DFT results

Task: estimate the PBE+D3(BJ) result for Li4Ga4S3Se5 [P3m1] (on the lattice of In4Ga4S3Se5).
Answer: ⟨dNN⟩ 2.443 angstrom and mean distance d_avg of the 4 nearest atoms from the Li site 2.454 angstrom

Task: estimate the DFT-r2SCAN result for a sheet of HfSTe (+1% biaxial strain in its plane) (remark: doubtful).
Answer: ionization potential 4.93 eV

Q: What does MEAM (force field) give for hcp Ir [P63/mmc] (-3% biaxial strain in the (0001) plane, other dimensions held) (remark: without LO-TO splitting)?
A: The highest phonon wavenumber at q = 0 (without LO–TO splitting) is 295 cm^-1.

Task: estimate the MACE-MPA-0 (machine-learned potential) result for Pd3PtNi8 [C2/m].
Answer: compression modulus 195 GPa

Task: estimate the DFT-r2SCAN result for an ultrathin sheet of FeTe.
Answer: magnetic moment 1.25 Bohr magnetons per atom

Task: estimate the PW91 result for gray antimony (Sb) ((0001)-plane biaxial strain: +0.75%).
Answer: computed VBM–CBM gap 0.00 eV
In experiments on unstrained Sb (amorphous), the band gap is 0.1 eV.

Task: estimate the DFT-PBE result for FeAl2F9 [P-3m1, trigonal] (+2% equibiaxial strain in (0001), other strain components zero) (remark: doubtful).
Answer: energy relative to the unstrained structure 7.155 meV per atom

Q: What does DFT-PBEsol give for W2In2BC [Amm2, orthorhombic]?
A: The D_calc is 11.82 g cm⁻³, the ⟨dNN⟩ is 2.334 angstrom, the a-axis lattice constant is 2.988 angstrom, the b is 3.015 angstrom, the cell length c is 19.35 angstrom and the avg. 1NN shell distance (In site) is 2.941 angstrom.

Task: estimate the DFT (LDA) result for GeSSe [P3m1, trigonal].
Answer: mean atomic volume 20.0 Å³ per atom

Task: estimate the PBE0 result for Pb2SSe [R-3m, rhombohedral].
Answer: computed VBM–CBM gap 1.16 eV
As measured, PbS0.5Se0.5 (alloy, Fm-3m) has a band gap of 0.33 eV (300 K).

Task: estimate the GLLB-SC result for GaBN2 [P-62m] (at 0.5 GPa).
Answer: electron effective mass 0.49 m0

Task: estimate the PET-OMat-S (machine-learned potential) result for KYBiTaO6 [P4mm, tetragonal] (remark: doubtful: this method may have relaxed the cell to another structure than the given one).
Answer: mean atomic volume 17.9 Å³ per atom